Within PBEsol, SmN (#225) is found to have a volume per atom of 15.2 Å³/atom. When SmN (Fm-3m) is measured, the volume is 15.89 Å³/atom (diffraction).
A (001) slab of ZrTiN (#12) (thickness t = 14.8 Å) was studied in r²SCAN+SOC, where its work function Φ equals 3.75 eV.